formula; symmetry; case; functional; remark; result; measured
CuRu3; P-6m2, No. 187; -; PBE; -; formation energy per atom 0.11 eV atom⁻¹; -
aluminum arsenide; -; +0.5% [001] uniaxial strain; PBE0; -; calculated VBM–CBM gap 2.78 eV; unstrained AlAs (F-43m): band gap 2.16 eV
RuRh; P4/mmm; -; SCAN; -; N(E) within ~0.4 eV of EF 0.996 states/eV per atom; -
PdIr3; Pm-3m, No. 221; -; PW91; -; N(E) within ~0.4 eV of EF 1.418 states/eV per atom; -
Ti2Ni3S2; R-3m, No. 166; -; PET-OMat-S (machine-learned potential); -; "elastic constant C44 58.65 GPa; νH 0.329; longitudinal wave velocity of the polycrystalline aggregate 5.811 km s⁻¹; vt (polycrystal) 2.932 km s⁻¹; θD from the mean sound velocity 410.5 K"; -
Na3As-type sodium phosphide; -; +1% (0001) biaxial strain; PBEsol; -; min. optical phonon freq. at Γ (imag. as negative) 89.05 1/cm; -
D022 tantalum trialuminide; -; -; r²SCAN; -; "N(E) within ~0.2 eV of EF 0.134 states/eV per atom; direction-averaged Drude plasma frequency 1.903 eV; Drude ħω_p (ab-plane component) 1.874 eV; unscreened plasma frequency along c 1.961 eV; orientation-averaged ρλ product 56.29 10⁻¹⁶ Ω m²; basal-plane resistivity scaling figure of merit (ρ0λ) 63.16 10⁻¹⁶ Ω m²"; -
tetragonal rutile tin dioxide; -; -0.75% (001) biaxial strain; PET-MAD-S 1.6 (machine-learned potential); -; "orientation-averaged phonon thermal conductivity at 300 K 43.35 W/m·K; κph(300 K) perpendicular to the c axis 37.03 W/m·K; phonon thermal conductivity along the c-axis at 300 K 55.99 W/m·K; mean κ_lat of the monoisotopic crystal at T = 300 K 45.92 W/m·K"; "unstrained SnO2 (P42/mnm): thermal conductivity 30.3 W/(m K) (ceramic, 311 K, 98% SnO2, bulk density 6.62 g/cm3); unstrained SnO2 (rutile, P42/mnm): thermal conductivity 55 W/(m K) (in the basal plane); unstrained SnO2 (tetragonal, P42/mnm): thermal conductivity 51.4 W/(m K) (single crystal, along c, 298 K, laser flash)"
D022-Ga3Ti; I4/mmm, No. 139; -; PBEsol; without LO-TO splitting; ω_max(Γ) 277 1/cm; -
B2 ZnCu; -; -; PBEsol; -; incompressibility 137 GPa; bulk modulus 116.2 GPa (298 K, adiabatic)
AlPd2Hf; Fm-3m, No. 225; in the unit cell of HfCu2Al; LDA; -; calculated VBM–CBM gap 0.00 eV; unstrained AlPd2Hf (L2_1, Fm-3m): band gap 0 eV (a metal, no gap)
InBP2; P3m1, No. 156; -; PBE; -; V/N 18.3 Å3/atom; -
niobium; -; at 5 GPa; r²SCAN; -; V/N 17.5 Å3/atom; Nb (Im-3m) at ambient pressure: volume 18.56 Å³/atom (diffraction)
WC-type niobium nitride; P-6m2, No. 187; -; PET-OMat-S (machine-learned potential); -; V/N 11.1 Å3/atom; volume 10.44 Å³/atom (diffraction)
AlGa2N3; P3m1, No. 156; -; HSE06@PBE; -; calculated direct band gap 3.631 eV; AlGa2N3 (alloy, P63mc): band gap 4.09 eV (film, photoluminescence peak)
WMoHfC2; R3m, No. 160; -; MACE-MPA-0 (machine-learned potential); -; min. optical phonon freq. at Γ (imag. as negative) 87.24 1/cm; -